- Cu<sub>3</sub>K<sub>3</sub>P<sub>2</sub> in R-3m, No. 166: DFT-r2SCAN volume 23 Å³/atom; vs observed: volume = 23.53 Å³/atom (diffraction)
- Sn<sub>8</sub>Co in P-62m, No. 189: DFT-r2SCAN volume 25 Å³/atom
- MoAg<sub>3</sub>Se<sub>4</sub> in P-43m, No. 215: r²SCAN+rVV10 volume 29 Å³/atom
- TaKOCl<sub>4</sub> in C2, No. 5: DFT-r2SCAN volume 25 Å³/atom